Computed values

At the PBE level, the (001) face of N$_{3}$NbTi$_{2}$ [I4/mmm, No. 139] (12.9 Å film) shows a work function of 3.20 eV.

According to PBE, the (110) face of fct iron platinum (7.6 Å film) has a work function of 4.96 eV.

At the PW91 level, a neutral In vacancy (4-fold site) in a sheet of ZnIn2S4 (28-atom cell) (remark: doubtful) shows a work function of 6.85 eV.

According to PBE, the (010) face of AgCa$_{2}$Si [Amm2, No. 38] (7.8 Å film) has a work function of 2.96 eV.

At the PW91 level, the (0001) face of CrW$_{4}$ [R$\bar{3}$m, No. 166] (4.5 Å film) shows a work function of 3.90 eV.

At the PBE level, the (100) face of ordered PtGe$_{0.5}$Si$_{0.5}$ [Pmma, No. 51] (5.0 Å film) shows a work function of 4.76 eV.

At the r2SCAN level, the (010) face of CoGeNiSi [P2$_{1}$/m, No. 11] (9.7 Å film) shows a work function of 4.66 eV.

At the WC level, the (101) face of indium(II) telluride (InTe) [I4/mcm, No. 140] (10.8 Å film) shows a work function of 4.12 eV.

At the PBEsol level, substitutional magnesium on the antimony site (site 2 of 3) in a sheet of BiS$_{3}$Sb$_{3}$Te$_{3}$ (1 in 6) (remark: doubtful) shows a work function of 5.37 eV.

At the LDA level, the (110) face of Heusler Fe$_{2}$MnSi (7.7 Å film) shows a work function of 5.14 eV.

According to PBEsol, the (11$\bar{2}$0) face of As$_{2}$AuCo [P$\bar{3}$m1, No. 164] (7.7 Å film) has a work function of 4.96 eV.

According to PBEsol, substitutional tellurium on the arsenic site in a sheet of AsBrW (under +2% of biaxial strain in its plane, 1 in 12) (remark: doubtful) has a work function of 5.03 eV.

At the PW91 level, the (100) face of CoNi$_{2}$Si$_{6}$ [Immm, No. 71] (3.8 Å film) shows a work function of 4.47 eV.

At the RPBE level, a (110)-oriented slab of BiNa (about 12 Å thick ({100} on the underlying cubic axes), with Cd for the outermost Na) shows a work function of 4.16 eV.

At the r2SCAN+SOC level, the (001) face of ordered Hf$_{0.5}$Ti$_{0.5}$N [Pmmn, No. 59] (18.7 Å film) shows a work function of 3.69 eV.

At the PBE level, the (001) face of CoNiPt [P2/m, No. 10] (6.4 Å film) shows a work function of 4.99 eV.

According to PBEsol, the (010) surface of Ta3WMo2 [Amm2] (6.4 Å film) has a work function of 4.05 eV.

According to PBE, an isolated sheet of ordered Sn$_{1.5}$Ge$_{1.5}$H (with F for the outermost H) has a work function of 6.60 eV.

At the PBE level, the (001) face of C49 titanium disilicide (3.6 Å film) shows a work function of 4.33 eV. Measurements on TiSi2 (Fddd) find a work function of 4 eV (approximate mid-value of reported values).

At the PBEsol level, the (110) surface of FeAl [Pm-3m] (6.1 Å film) shows a work function of 4.61 eV.

At the rev-vdW-DF2 level, an isolated sheet of SbScSe$_{2}$Te [R3m, No. 160] (2 layers) (remark: doubtful) shows a work function of 6.31 eV.

According to PBEsol, the (0001) surface of rhombohedral Sb [R-3m] (11.1 Å film) has a work function of 4.46 eV. As measured, Sb (R-3m) has a work function of 4.55 eV (polycrystal, preferred literature value).

According to PBEsol, the (010) face of PdSi$_{2}$Ti [P2$_{1}$/m, No. 11] (3.5 Å film) has a work function of 4.61 eV.

According to PBE, the (11$\bar{2}$0) face of N$_{2}$TaW [P$\bar{6}$m2, No. 187] (4.4 Å film) has a work function of 4.04 eV.

At the PBE level, the (100) face of MnP-type iridium monosilicide (8.3 Å film) shows a work function of 4.99 eV. As measured, IrSi (Pnma) has a work function of 5.08 eV (photoemission in UHV).

At the r2SCAN level, the (10$\bar{1}$0) face of NiAs-type chromium(II) telluride (10.5 Å film) shows a work function of 4.60 eV.

At the PBE level, the (100) face of HfW [Cmmm, No. 65] (6.7 Å film) shows a work function of 3.60 eV.

According to PBEsol, the (010) face of ordered W$_{0.5}$Mo$_{0.5}$ [Imma, No. 74] (4.4 Å film) has a work function of 4.55 eV.

According to PBEsol, the (001) face of CoRu [Cmcm, No. 63] (7.8 Å film) has a work function of 5.15 eV.

According to PBEsol, substitutional germanium on the silicon site in a sheet of SiSnTe (12.5% Ge) (remark: doubtful) has a work function of 4.73 eV.

At the r2SCAN level, a (110)-oriented slab of lanthanum aluminum germanide (LaAlGe) (about 8 Å thick, with Ga for the outermost Al) shows a work function of 3.55 eV.

According to PBEsol, the (110) face of ordered TiGa$_{0.5}$Al$_{0.5}$ [P4/mmm, No. 123] (8.0 Å film) has a work function of 4.11 eV.